At the HSE06 level, Cu4AgHf (space group F-43m) shows a V/N of 14.1 A^3/atom.
At the PBEsol level, L12 NbRu3 (space group Pm-3m) (-2.4% biaxial strain in the (111) plane, other dimensions held) shows a mean density of states in a window of roughly ±0.2 eV centred on EF of 0.995 states/eV per atom, an avg. Fermi velocity vF of 5.286 10⁵ m/s, a strain energy of 39.99 meV atom⁻¹ and an average in-plane normal stress (+ tensile, − compressive) of -19.95 GPa.
According to r²SCAN, CuPdLa2Ge2 (space group P-6m2) (+1.6% [1-100] uniaxial strain) has a V/N of 22.8 A^3/atom.
According to PBEsol, Si5C3Ge2 (space group I-4m2) (-1.6% (001) biaxial strain) has a mean density of states in a window of roughly ±0.2 eV centred on EF of 0.206 states/eV per atom and an average in-plane normal stress (+ tensile, − compressive) of -3.844 GPa.
According to HSE06, full-Heusler SnCo2Sc (+3% (001) biaxial strain) has a magnetic moment of 0.79 μ_B/atom. When unstrained SnCo2Sc (Fm-3m) is measured, the saturation moment per atom is 0.255 μB (at 4.2 or 5 K).
At the AM05 level, GaMg3O (space group Pm-3m) shows a softest optical mode frequency at q = 0 (negative if unstable) of 158.9 1/cm.
According to PBEsol, HfMg2S3O (space group Cm) has a bulk modulus B0 of 28 GPa.
According to LDA, SnCaSeO6 (space group P312) has a bulk modulus B0 of 120 GPa.
According to GFN1-xTB (tight binding), B2PN (space group I-42d) has a polycrystalline shear wave velocity of 8.025 km s⁻¹ and a θD^el of 1280 K.
According to r²SCAN, chalcostibite CuSbS2 (space group Pnma) (-1.2% biaxial strain in the (100) plane) has an a of 6.116 angstrom, a length of lattice vector b of 3.746 angstrom, a unit-cell parameter c of 14.39 angstrom, a density ρ of 5.026 g/cm^3, an avg. NN distance rNN of 2.322 angstrom and a shortest S–X distance (X in the first shell) of 2.271 angstrom. When CuSbS2 (Pnma) is measured, a = 6.016, b = 3.797, c = 14.499 Å (diffraction, on the paper's own axes). When unstrained CuSbS2 (chalcostibite, Pnma) is measured, the density is 4.95 g/cm³ (natural mineral).
According to MACE-MPA-0 (machine-learned potential), Ga2Ag3Ca (space group Cmmm) has a bulk modulus B0 of 60 GPa.
According to PBEsol, Hf2ZrCN2 (space group P3m1) (-1.5% uniaxial strain along [11-20]) has a softest optical mode frequency at q = 0 (negative if unstable) of 102.2 1/cm.
At the r²SCAN level, Zr3MgN4 (space group I4/mmm) shows a formation energy of -1.80 eV atom⁻¹.
According to TASK, CuAu2FrSe2 (space group C2/m) (+2% strain along [010], no Poisson relaxation) has a calculated band-gap energy of 2.47 eV.
According to PBEsol, Zn3BaO4 (space group Cmmm) has a formation energy of -1.54 eV atom⁻¹.
At the WC level, WRh3 (space group I4/mmm) (at 5 GPa) shows a mean density of states in a window of roughly ±0.2 eV centred on EF of 1.032 states/eV per atom and an avg. Fermi velocity vF of 3.302 10⁵ m/s.
According to r²SCAN, TiAuAgCs2S4 (space group C222) (under 2 GPa) has a maximum first-shell Ag–neighbour separation r_max of 2.534 angstrom and a ΔV/V0 of -5.873 %.
At the PBEsol level, Ga3In2AgS4Se4 (space group P2) (remark: doubtful: the gap is so narrow that the bands may be inverted) shows a hole effective mass mh* harmonically averaged over directions of 0.791 m_e.
According to MACE-MPA-0 (machine-learned potential), PtPd2V (space group P4/mmm) has a V/N of 15.0 A^3/atom.
According to r2SCAN+D3(BJ), 3R-MoSSe (space group R3m) (-0.75% (0001) biaxial strain) has a strain perpendicular to the (0001) plane of 0.428 %.
According to RPA@r2SCAN, SnKAs (space group P3m1) has a formation energy of -0.46 eV atom⁻¹.
According to r2SCAN+D3(BJ), TaMoS3Te (space group P3m1) (+1% biaxial strain in the (0001) plane) has a strain perpendicular to the (0001) plane of -0.378 %.
At the HISS level, W4Nb (space group I4/m) shows a softest optical mode frequency at q = 0 (negative if unstable) of 153.8 1/cm.
According to PBEsol, Ru3Zr2Si (space group R-3m) has a bulk modulus B0 of 217 GPa.